Simulation summary

According to PBE+rVV10L, Cu3CoNi2P3 [Amm2] has a calculated VBM–CBM gap of 0.00 eV. According to DFT (r2SCAN), a sheet of FeTaSe4 has a WF of 5.02 eV. At the PET-OMat-S (machine-learned potential) level, Cd2PCl [P3m1] shows a cell volume per atom of 29.5 Å³ per atom. According to WC, Hg2AsI [P3m1] has a DOS within ~0.2 eV of EF of 0.297 states/eV per atom and an average Fermi velocity of 6.669 10⁵ m/s. According to MEAM (force field), δ-titanium(III) nitride (+3% biaxial strain in the (001) plane) has a wavenumber of the lowest-lying optical phonon at the Brillouin zone centre (negative if imaginary) of 455.0 cm^-1. At the DFT (PBEsol) level, In2Ga5AlN8 [Cm] (+3% biaxial strain in the (100) plane) shows an a of 21.65 Å, a cell length b of 3.348 Å, a unit-cell edge length c of 5.824 Å, a ρ_calc of 5.854 g/cm^3, a mean NN distance of 1.969 Å and a shortest N–neighbor distance in the first coordination shell of 1.906 Å. According to DFT (LDA), W2SnS6 [P3m1] (+4.5% shear strain between [1-100] and [11-20]) has a DOS within ~0.2 eV of EF of 0.150 states/eV per atom, an elastic strain energy of 8.090 meV/atom and a shear stress component of 3.174 GPa. According to DFT (r2SCAN), ZnCdGeSiO6 [R3] (+2% uniaxial strain along [0001]) has a cell volume per atom of 10.4 Å³ per atom. According to DFT (r2SCAN), MnZnCo4O8 [F-43m] has a maximum atom-resolved spin moment of 4.330 μB. At the PET-MAD-S 1.6 (machine-learned potential) level, Zr2SiAs [Pmn2_1] shows a bulk elastic modulus of 112 GPa. At the DFT (PBE) level, Al5NP4 [Imm2] (+1.6% uniaxial strain along [010]) shows a me* of 0.45 mₑ. According to HSE06@PBE, B4SbP3 [P-43m] (+2% biaxial strain in the (110) plane) has a calculated smallest valence-to-conduction band gap at the same k-point of 1.392 eV. At the DFT (PBE) level, Cd5S3SeTe [R3m] shows a ΔHf of -0.59 eV per atom. According to DFT (r2SCAN), ScGaAl2N4 [P4/mmm] has a ΔHf of -1.24 eV per atom. At the DFT (PBE) level, Al2TaNbN4O2 [P1] (-1.6% uniaxial strain along [100]) shows a cell volume per atom of 16.4 Å³ per atom. According to PET-OMat-S (machine-learned potential), CdHgSeTe [Pmm2] has a cell volume per atom of 33.5 Å³ per atom. According to DFT (PBE), ScGa3Al2N6 [P3m1] has a harmonic mean of the directional hole effective masses of 0.720 mₑ. According to DFT (PBE), elemental tantalum (Ta) [Im-3m] (at 6 GPa) has a calculated VBM–CBM gap of 0.00 eV. In experiments on Ta (Im-3m) at ambient pressure, the band gap is 0 eV (a metal, no gap). At the PBE+D4 level, Rb3K3Ag2O2 [Pmmm] shows a cell volume per atom of 33.2 Å³ per atom. According to rev-vdW-DF2, Ti2Mo2SeTe7 [P3m1] (-2.4% biaxial strain in the (0001) plane) has a cell volume per atom of 25.1 Å³ per atom. At the DFT (PBEsol) level, Sc3BiO6 [R3] (+0.5% uniaxial strain along [0001]) shows a me* of 1.31 mₑ. At the vdW-DF-C09 level, ScGe2TaO6 [Fm-3m] shows a calculated VBM–CBM gap of 1.57 eV. At the PET-OMat-S (machine-learned potential) level, La2Al3Pb [Pmm2] (remark: without LO-TO splitting) shows a highest-frequency Γ mode without LO–TO splitting of 385 cm^-1. According to DFT (PBEsol), TaVO5 [P2/m] has a shortest V–neighbor distance in the first coordination shell of 1.711 Å and a distance from V to its farthest first-shell neighbor of 2.207 Å. At the DFT (PBEsol) level, HfVS4 [Pc] shows a DOS within ~0.4 eV of EF of 0.289 states/eV per atom, a spin polarisation in the vicinity of the Fermi level of 84.54 % and a maximum atom-resolved spin moment of 1.448 μB. According to DFT (PBE), W3CrO12 [Pmm2] has a calculated VBM–CBM gap of 0.00 eV. According to DFT (PBE), cubic ZrO2 [Fm-3m] (at 1.5 GPa) has a me* of 0.81 mₑ. At the DFT (PBEsol) level, TlAlPAs [P3m1] shows a cell volume per atom of 24.8 Å³ per atom. According to DFT (LDA), wurtzite MgTe [P63mc] (-1.2% biaxial strain in the (0001) plane) has a calculated smallest valence-to-conduction band gap at the same k-point of 2.276 eV. In the lab, unstrained MgTe (β, wurtzite, P63mc) shows a band gap of 3.49 eV (direct). At the DFT (r2SCAN) level, carborundum (SiC) [P-6m2] shows a DOS within ~0.2 eV of EF of 0.270 states/eV per atom and an average Fermi velocity of 11.40 10⁵ m/s. At the DFT (PBE) level, Hf3Zr2NiSn3 [P6_3/mcm] shows an a of 8.609 Å and a unit-cell edge length c of 5.829 Å. According to revTPSS, RePC [Pmm2] (remark: doubtful: it includes the strain energy of another functional's geometry) has a ΔHf of 0.75 eV per atom.